## Au2CdSiTe4 (I-42m)
r²SCAN results
remark: without LO-TO splitting
highest zone-center phonon: 330 cm-1

## PdNi2Zn (P4/mmm)
HSE06 results
density of states within about 0.2 eV of the Fermi level: 0.239 states/eV per atom
spin polarisation near the Fermi level: -30.96 %
largest spin moment on one atom: 0.939 μB

## Mg2Si (Fm-3m), +2% biaxial strain in the (001) plane
HSE06 results
density: 1.945 g/cm³
mean distance to the nearest neighbour: 2.771 Å
shortest distance from Mg to its first shell of neighbours: 2.771 Å
longest distance from Mg to its first shell of neighbours: 2.771 Å
strain normal to the (001) plane: -0.727 %
lab value: unstrained Mg2Si (fluorite, Fm-3m): density 1.94 g/cm³ (293 K)

## tetragonal Ni6SnAs (No. 123)
PBEsol results
resistivity at 300 K: 29.5 μΩ cm

## HfNbN2 (Pmma)
HSE06 results
density of states within about 0.2 eV of the Fermi level: 0.301 states/eV per atom

## YPd2Al (P63/mmc), at 12 GPa
HSE12 results
volume: 17.1 Å³/atom

## rhombohedral Ti2Ru3Ni (No. 166)
PBEsol results
density of states within about 0.2 eV of the Fermi level: 1.190 states/eV per atom
shear modulus (Hill average): 80.81 GPa
Young's modulus (Hill average): 217.8 GPa
elastic constant C11: 355.8 GPa
elastic constant C12: 228.2 GPa
elastic constant C13: 148.8 GPa

## monoclinic ordered Cs0.25Rb0.75I2 (No. 8)
PET-OMAD-S (machine-learned potential) results
volume: 50.6 Å³/atom

## tetragonal BeCdSi2As4 (No. 82)
r²SCAN results
elastic Debye temperature: 375.8 K

## BaCdOSe (P63mc)
r²SCAN results
lowest optical phonon at the zone centre (negative if imaginary): 41.94 cm⁻¹
mean electronic relative permittivity: 4.937
long-wavelength refractive index (mean over directions): 2.222
birefringence (extraordinary less ordinary index): -0.218

## hexagonal ZrAgIn (No. 194)
r2SCAN+SOC results
volume: 20.4 Å³/atom

## orthorhombic BaSi2 (Pnma), +1.6% biaxial strain in the (010) plane
PBEsol results
remark: doubtful
static dielectric constant: 20.2

## cubic La4N3 (No. 221)
HSE06 results
formation energy: -1.15 eV/atom

## In3GaSe3S (Cm)
mTASK results
theoretical band gap: 1.91 eV

## hexagonal Ti3Pb (No. 194)
PBEsol+DMFT results
largest lasting moment of a d shell in the paramagnet: 0.319 μB
largest instantaneous moment of a d shell: 1.706 μB
mass enhancement of the quasiparticles: 1.342

## monoclinic In6BiSbTe4 (No. 12)
PBEsol results
mean distance from Sb to its 6 nearest neighbours: 2.998 Å
mean distance from Bi to its 6 nearest neighbours: 3.065 Å

## rhombohedral CdPb2As2 (No. 166)
r2SCAN+rVV10+SOC results
volume: 26.3 Å³/atom

## orthorhombic ordered Hf0.2Zr0.8 (No. 71), under biaxial strain of +2% in the (010) plane, other dimensions fixed
r²SCAN results
mean distance to the nearest neighbour: 2.997 Å
shortest distance from Zr to its first shell of neighbours: 2.928 Å
longest distance from Zr to its first shell of neighbours: 3.398 Å

## monoclinic NaLi2N9 (No. 12)
r²SCAN results
mean electronic relative permittivity: 2.583
long-wavelength refractive index (mean over directions): 1.607

## triclinic CuAgAl2S2Se2 (No. 1)
r²SCAN results
theoretical smallest direct gap: 1.812 eV

## cubic Hg3Te2F2 (No. 199)
HSE06 results
theoretical smallest direct gap: 2.189 eV

## tetragonal LaAuGa6 (No. 123), biaxial ε_∥ = -2%, (100) plane
HSE06 results
lowest optical phonon at the zone centre (negative if imaginary): 42.63 cm⁻¹

## Cd3ZnSe2Te2 (R3m)
PET-OMat-S (machine-learned potential) results
bulk modulus: 40 GPa

## NiAs-type NbS, biaxial ε_∥ = +3%, (10-10) plane
HISS results
volume: 15.7 Å³/atom
lab value: unstrained NbS (P63/mmc): volume 15.42 Å³/atom (diffraction)

## hexagonal LaIrAl (No. 189)
r²SCAN results
density of states within about 0.2 eV of the Fermi level: 0.712 states/eV per atom

## hexagonal YSeF (No. 194)
HSE06 results
theoretical band gap: 2.73 eV

## trigonal ordered Cd0.75Zn0.25S0.5Te0.5 (No. 156), 3 GPa
Stillinger-Weber (force field) results
remark: without LO-TO splitting
highest zone-center phonon: 425 cm-1

## tetragonal NbPd (No. 129)
HSE06 results
remark: doubtful: it includes the strain energy of another functional's geometry
formation energy: -0.39 eV/atom

## trigonal BaRhAsO6 (No. 149)
HSE06 results
remark: without LO-TO splitting
highest zone-center phonon: 723 cm-1

## monoclinic Ni4ZnSb (No. 12)
HSE06 results
theoretical band gap: 0.00 eV

## rhombohedral Cd2Ni3Si (No. 166)
mBEEF results
density of states within about 0.2 eV of the Fermi level: 0.391 states/eV per atom

## triclinic LuMoO4Br (No. 2)
r²SCAN results
volume: 17.2 Å³/atom